Calculated properties

F6Rb3Y in No. 139 | PBEsol | density 3.270 g/cm³ | mean distance to the nearest neighbour 2.312 Å | lattice constant a 7.006 Å | lattice constant c 9.503 Å | mean distance from the Y site to its 4 nearest neighbours 2.141 Å; vs lab value: a = 6.55, c = 9.4 Å (diffraction)
Mg4GeSiO8 in F-43m | PBEsol | bulk modulus 174 GPa
Rb2CdF2Cl2 in P4/mmm | r²SCAN+D3(BJ) | mean electron mass 0.49 m_e
O2Sn in No. 182 | PBEsol | density 3.479 g/cm³ | mean distance to the nearest neighbour 1.933 Å | lattice constant a 5.678 Å | lattice constant c 10.30 Å | mean distance from the Sn site to its 4 nearest neighbours 1.941 Å; vs lab value: O2Sn (tetragonal, hexagonal or orthorhombic): density = 6.95 g/cm³